- Pb3S4Zn (No. 166): DFT (r2SCAN) volume per atom 24 A^3/atom
- GeSe (P63/mmc): OFR2 calculated band gap 0.0 eV; vs experiment: GeSe (orthorhombic): band gap = 1.2 eV (approximate value)
- C (No. 166), -1% uniaxial strain along [0001]: vdW-DF3-opt1 volume per atom 9 A^3/atom; vs experiment: unstrained C (Fd-3m): volume = 5.67 Å³/atom (diffraction)
- Ca3O8V2 (No. 12), -2.25% uniaxial strain along [010], other dimensions held: HLE16 (remark: doubtful) reciprocal of the direction-averaged inverse hole effective mass 3.095 m₀